Calculated properties

formula & symmetry & case & functional & remark & result & measured \\
\hline
Pt6SbS11 & P2/m & - & r2SCAN & - & ΔHf -0.42 eV per atom & - \\
chalcopyrite SnMgSb2 & - & temperature: 900, bands: hse06, carriers: holes, doping: 19 & AMSET without the carriers' screening of phonons (r2SCAN's bands fitted to HSE06's, with spin-orbit coupling) & - & Seebeck coefficient calculated with AMSET at 900 K and a hole concentration of 10¹⁹ cm⁻³ 397 μV K⁻¹; p-type PF_max (AMSET, 900 K) 32.7 μW/(cm K²); maximum p-type power factor along the best axis at 900 K from AMSET 33.2 μW/(cm K²); AMSET p-type PF_best/PF_worst at 900 K and the optimal doping for the best axis 1.0; p-type zT_max at 900 K for an assumed κ_lat 1.47 & - \\
ordered Cd0.5Zn0.5O & Pmc2_1 & - & HSE06 & - & computed energy gap 1.59 eV & - \\
GaSbB2O6 & R-3 & - & rev-vdW-DF2 & - & ΔHf -2.06 eV per atom & - \\
Ni3PtZn4 & I4/mmm & - & phonons alone in r2SCAN, at 300 K & - & mean free path of conduction electrons at 300 K with the r2SCAN meta-GGA 27.2 nm & - \\
IrSrO3 & Cmcm & - & HSE06 & - & computed energy gap 0.76 eV & IrSrO3 (Pnma): band gap = 0 eV (a metal, no gap) \\
MgTiAs2O6 & P3m1 & (11-20) surface & r2SCAN & may be polar & γ_surf 1.33 J m-2 & - \\
LaSiAsPH & Pca2_1 & (100) slab & r2SCAN & - & γ_surf 0.75 J m-2 & - \\
MoMn3B4 & Cmc21 & - & r2SCAN & - & crystallographic density Dx 6.96 g cm⁻³; cohesive energy Ec 5.44 eV per atom; total density of states (TDOS) at EF 0.35 per eV per atom & - \\
CdGe7Te8 & R3m & temperature: 600, bands: hse06, carriers: holes, doping: 19 & AMSET without the carriers' screening of phonons (r2SCAN's bands fitted to HSE06's, with spin-orbit coupling) & - & ratio of POP to total scattering rate for holes in the pristine crystal at T = 600 K 68 %; 1/τ_POP (holes, pure crystal, 600 K) 46.7 per ps; Seebeck coefficient calculated with AMSET at 600 K and a hole concentration of 10¹⁹ cm⁻³ 349 μV K⁻¹ & - \\
NO3SBF4 & P1 & - & rev-vdW-DF2 & - & ΔHf -1.69 eV per atom & - \\
Sn2Ti6O & P-3m1 & - & r2SCAN & the magnetic order is undecided & maximum local magnetic moment 0.24 μ_B; magnetization 0.00 T; abs(P(EF)) 0.00 %; lowest energy among non-FM spin configurations, referenced to FM -2 meV per magnetic atom & - \\
ordered PbSe0.75S0.25 & Pm-3m & - & r2SCAN+rVV10 & - & crystallographic density Dx 8.05 g cm⁻³; formation energy ΔEcp relative to the most competing phases 9 meV per atom; cohesive energy Ec 3.61 eV per atom & - \\
V2O3F2 & C2/m & temperature: 300 & Boltzmann equation in r2SCAN+U+rVV10 & without scattering by spins & directionally averaged κL at 300 K (BTE, r2SCAN+U) 5.48 W/m-K; lattice thermal conductivity along the least conductive direction at 300 K (dispersion-corrected r2SCAN+U) 1.42 W/m-K; ratio of κph along the most conductive direction to that along the least conductive (300 K, Boltzmann equation, r²SCAN+U) 7.49 & - \\
CuAcO2 & R-3m & - & r2SCAN+U & - & ΔHf -2.53 eV per atom & - \\
Al3IrHf2 & P6_3/mmc & - & PBEsol & - & cell volume per atom 16.4 Å³/atom & - \\
CuBS2 & Cc & - & a photodiode's simulation (drift-diffusion, with HSE06's gap and AMSET on r2SCAN's bands) & - & bandwidth (BW) as a photodiode 2.56 GHz; product of 3 dB bandwidth and QE 2.56 GHz; photodiode saturation current density 121.8 A/cm²; quantum efficiency at a wavelength of 355 nm 100 % & - \\
CdBa2As2 & Pm & - & r2SCAN & - & cell volume per atom 32.3 Å³/atom & CdBa2As2 (Cmc21): volume = 32.18 Å³/atom (150 K, diffraction) \\
alpha-GaAgO2 & - & - & r2SCAN+rVV10 & - & cell volume per atom 11.8 Å³/atom & GaAgO2 (Pna21): volume = 13.59 Å³/atom (293 K, diffraction) \\
CuAu-type In0.5Ga0.5As & - & (100) slab & r2SCAN+rVV10 & - & γ_surf 0.75 J m-2 & - \\
LaTiN2 & P4/nmm & - & LDA & - & cell volume per atom 13.7 Å³/atom & - \\
Ba2Hf2Si3O12 & P212121 & - & r2SCAN & - & cell volume per atom 14.0 Å³/atom & - \\
VRbCl6 & C2/c & - & HSE06 & - & computed smallest direct gap 1.87 eV & - \\
CuPt9CsSiAs2 & Amm2 & - & r2SCAN & - & shear modulus μ 47 GPa; Young's modulus 121 GPa & - \\